DFT results

| Compound | Space group | System | Method | Result | observed |
|---|---|---|---|---|---|
| tetragonal MnFeAl4 | P4/mmm | - | PBEsol | elastic stiffness constant C13 108.1 GPa; elastic stiffness constant C33 215.9 GPa; elastic stiffness constant C44 165.3 GPa; largest on-site spin moment 1.081 μ_B; ν (Hill average) 0.224; longitudinal acoustic velocity (polycrystalline average) 7.809 km s⁻¹ | - |
| trigonal Fe4InGa | P-3m1 | superlattice period 1 + 1 | PBEsol | elastic stiffness constant C13 94.99 GPa; elastic stiffness constant C33 263.1 GPa; elastic stiffness constant C44 58.86 GPa; largest on-site spin moment 2.269 μ_B; spin-orbit-induced magnetic anisotropy energy (positive for an easy axis) -0.056 meV atom⁻¹; magnetocrystalline anisotropy energy density (positive for an easy axis) -0.691 MJ/m³ | - |
| WFePt2 | P4/mmm | - | r2SCAN | elastic stiffness constant C13 171.2 GPa; elastic stiffness constant C33 392.9 GPa; elastic stiffness constant C44 133.2 GPa; largest on-site spin moment 3.287 μ_B; orbital moment m_orb of the most strongly magnetic element 0.057 μ_B; ν (Hill average) 0.280 | - |
| rutile GeO2 | P42/mnm | - | PET-OMat-S (machine-learned potential) | elastic stiffness constant C13 145.8 GPa; elastic stiffness constant C33 490.1 GPa; elastic stiffness constant C44 133.7 GPa | C13 = 187.4 GPa (rutile structure, 298 K), C33 = 599.4 GPa (single crystal, ultrasonics), C44 = 161.5 GPa (rutile structure, 298 K) |